Calculated properties

At the PET-OMat-S (machine-learned potential) level, vanadium telluride (V₂Te₃) (space group No. 163) shows an energy of formation of -0.31 eV/atom.
According to SevenNet-0 (machine-learned potential), LaLiGeP₂ (space group No. 47) has a shear modulus (Hill average) of 14.41 GPa and a Young's modulus (Hill average) of 39.93 GPa.
When NbN (hexagonal) is measured, the density is 8.4 g/cm³. According to r2SCAN, niobium nitride (NbN) (space group No. 186) has a density of 6.767 g/cm³, a mean distance to the nearest neighbour of 1.973 Å, a lattice constant a of 3.175 Å, a lattice constant c of 6.012 Å and a shortest distance from Nb to another atom of 1.973 Å.
According to r2SCAN, Na6AsPO8 (space group P23) has a volume of 13.2 Å³/atom.
According to PBE, WNbCO (space group No. 156) has a lowest optical phonon at the zone centre (negative if imaginary) of 86.50 cm⁻¹.
According to PBEsol, FeCS3 (space group R-3c) has a density of states within about 0.2 eV of the Fermi level of 0.473 states/eV per atom.
According to PBEsol, indium gallium aluminum nitride (In₄GaAlN₆) (space group No. 8) (-3.6% uniaxial strain along [100], other dimensions held) has a hole mass (harmonic mean over directions) of 0.247 m_e, an energy relative to the unstrained cell of 15.42 meV/atom and a uniaxial stress, positive in tension of -9.607 GPa.
When KNbO3 (P4mm) is measured, the volume is 12.98 Å³/atom (diffraction). At the r2SCAN+rVV10 level, potassium niobium oxide (KNbO₃) (space group No. 221) shows a volume of 12.7 Å³/atom.
In experiments on InAs (F-43m), the shear modulus is 28 GPa and the Young's modulus is 74 GPa. According to PET-OMAD-S (machine-learned potential), WZ InAs has a shear modulus (Hill average) of 24.31 GPa, a Young's modulus (Hill average) of 63.15 GPa, an elastic constant C11 of 86.51 GPa, an elastic constant C12 of 39.99 GPa, an elastic constant C13 of 29.89 GPa and an elastic constant C33 of 98.69 GPa.
At the LDA level, ordered Rb₀.₅K₀.₅H₂N (space group No. 6) (-0.75% uniaxial strain along [100]) shows a mean electron mass of 0.39 m_e.
At the PBE level, goethite (HFeO₂) (+1.5% biaxial strain in the (001) plane, other dimensions held) (remark: not the ground state) shows a mean distance to the nearest neighbour of 1.428 Å, a shortest distance from O to its first shell of neighbours of 1.003 Å and a longest distance from O to its first shell of neighbours of 1.993 Å.
According to LDA, cobalt nickel oxide (CoNiO₄) (space group No. 38) has an energy of formation of -1.06 eV/atom.